Computed values

Calculations on HfTiS₄ (P4̄m2, No. 115) with PET-OMat-S (machine-learned potential) (remark: without LO-TO splitting) yield a top zone-centre optical mode of 383 1/cm. Calculations on PtCo₂Si₆ (P3̄m1, No. 164) with DFT-PBEsol (remark: without LO-TO splitting) yield a top zone-centre optical mode of 391 1/cm. Calculations on In₅As₃Sb₂ (C2, No. 5) with PET-OMAD-S+D3(BJ) (machine-learned potential) (remark: without LO-TO splitting) yield a top zone-centre optical mode of 226 1/cm. Calculations on PdFe (Pm3̄m, No. 221) with DFT-PBE (remark: not the ground state; without LO-TO splitting) yield a top zone-centre optical mode of 178 1/cm. With PW91, we obtain for δ-vanadium nitride (remark: without LO-TO splitting) a top zone-centre optical mode of 362 1/cm. With MEAM (force field), we obtain for FeCoNi₆ (R3̄m, No. 166) (remark: without LO-TO splitting) a top zone-centre optical mode of 302 1/cm. With DFT-PBEsol, we obtain for BAl₃P₂As₂ (P3m1, No. 156) (remark: without LO-TO splitting) a top zone-centre optical mode of 673 1/cm. Calculations on C (Fd-3m) with PET-OMat-S (machine-learned potential) (remark: without LO-TO splitting) yield a top zone-centre optical mode of 1244 1/cm. Experiment gives it a highest zone-centre phonon of 1332 cm⁻¹ (diamond, single crystal, T2g, Raman). With PET-OMAD-S+D3(BJ) (machine-learned potential), we obtain for In₂SeS (P3m1, No. 156) (at 3 GPa) (remark: without LO-TO splitting) a top zone-centre optical mode of 308 1/cm. With SevenNet-0 (machine-learned potential), we obtain for YGa₄N₅ (R3̄m, No. 166) (remark: without LO-TO splitting) a top zone-centre optical mode of 607 1/cm. Calculations on cubic potassium hexafluorosilicate (Fm3̄m, No. 225) (+3% biaxial strain in the (001) plane, other dimensions held) with DFT (r2SCAN) (remark: without LO-TO splitting) yield a top zone-centre optical mode of 737 1/cm. When unstrained K2SiF6 (cubic, Fm-3m) is measured, the highest zone-centre phonon is 722 cm⁻¹ (powder, infrared and INS). Calculations on BP (boron phosphide) (P6̄m2, No. 187) (-1% biaxial strain in the (0001) plane) with GFN1-xTB (tight binding) (remark: without LO-TO splitting) yield a top zone-centre optical mode of 970 1/cm. As measured, unstrained BP (zinc blende, F-43m) has a highest zone-centre phonon of 794 cm⁻¹ (300 K, Raman scattering). With MACE-MPA-0 (machine-learned potential), we obtain for PbGeO3 (R32) (remark: without LO-TO splitting) a top zone-centre optical mode of 638 1/cm. With PET-OMat-S (machine-learned potential), we obtain for Si₂SSe₃ (C2, No. 5) (remark: without LO-TO splitting) a top zone-centre optical mode of 500 1/cm. With DFT-PBE, we obtain for BaCa2Ti3O9 (Cmmm) (remark: without LO-TO splitting) a top zone-centre optical mode of 799 1/cm. Calculations on an isolated sheet of SnSSe with PET-OMAD-S (machine-learned potential) (remark: without LO-TO splitting) yield a top zone-centre optical mode of 335 1/cm. Calculations on tetragonal rutile tin dioxide (+2% uniaxial strain along [001], other dimensions held) with rigid-ion Morse (force field) (remark: without LO-TO splitting) yield a top zone-centre optical mode of 838 1/cm. Experiment gives unstrained SnO2 (rutile, P42/mnm) a highest zone-centre phonon of 776 cm⁻¹ (single crystal, B2g, Raman). Calculations on an isolated sheet of VSeTe with DFT-PBE (remark: without LO-TO splitting) yield a top zone-centre optical mode of 319 1/cm. With AM05, we obtain for rock-salt yttrium phosphide (remark: without LO-TO splitting) a top zone-centre optical mode of 255 1/cm. Calculations on Mg₂SnSiO₆ (R3, No. 146) (on the lattice of Mg2GeSiO6) with rigid-ion Morse (force field) (remark: without LO-TO splitting) yield a top zone-centre optical mode of 885 1/cm. With PET-OMAD-S (machine-learned potential), we obtain for LiLaAg₂ (P4/mmm, No. 123) (remark: without LO-TO splitting) a top zone-centre optical mode of 219 1/cm. Calculations on AlCl₃ (aluminum chloride) (C2/m, No. 12) (+2.4% biaxial strain in the (001) plane) with r2SCAN+D3(BJ)-ATM (remark: without LO-TO splitting) yield a top zone-centre optical mode of 432 1/cm. With MACE-MPA-0 (machine-learned potential), we obtain for ScTaO₄ (scandium tantalate) (Pbcn, No. 60) (remark: without LO-TO splitting) a top zone-centre optical mode of 823 1/cm. Calculations on Pb₂SrZr₃O₉ (P4/mmm, No. 123) with DFT-PBE (remark: without LO-TO splitting) yield a top zone-centre optical mode of 732 1/cm. With PET-OMAD-S (machine-learned potential), we obtain for InGaAl2P4 (R3m) (remark: without LO-TO splitting) a top zone-centre optical mode of 450 1/cm. Calculations on MgSiN₂ (magnesium silicon nitride) (R3m, No. 160) with PW91 (remark: without LO-TO splitting) yield a top zone-centre optical mode of 1029 1/cm. As measured, MgSiN2 (wurtzite-derived orthorhombic, Pna21) has a highest zone-centre phonon of 1026 cm⁻¹ (powder, Raman). With PBE+D3(BJ), we obtain for berndtite (tin disulfide) (P3̄m1, No. 164) (+3% biaxial strain in the (0001) plane, other dimensions held) (remark: without LO-TO splitting) a top zone-centre optical mode of 315 1/cm. In experiments on unstrained SnS2 (P-3m1), the highest zone-centre phonon is 339 cm⁻¹ (single crystal, room-temperature far-infrared reflectivity). With EAM (force field), we obtain for Al₂NiCu (Fm3̄m, No. 225) (remark: without LO-TO splitting) a top zone-centre optical mode of 257 1/cm. With PW91, we obtain for MgIr₂Al (Fm3̄m, No. 225) (remark: without LO-TO splitting) a top zone-centre optical mode of 363 1/cm. Calculations on wurtzite CdTe (P63mc) with DFT (r2SCAN) (remark: without LO-TO splitting) yield a top zone-centre optical mode of 143 1/cm. Measurements on CdTe (F-43m) find a highest zone-centre phonon of 141 cm⁻¹ (Raman scattering). Calculations on Ba₂HfZrO₆ (P4/mmm, No. 123) with DFT-PBEsol (remark: without LO-TO splitting) yield a top zone-centre optical mode of 734 1/cm. With DFT (r2SCAN), we obtain for VW3 (Cmmm) (+0.8% biaxial strain in the (010) plane) (remark: without LO-TO splitting) a top zone-centre optical mode of 265 1/cm.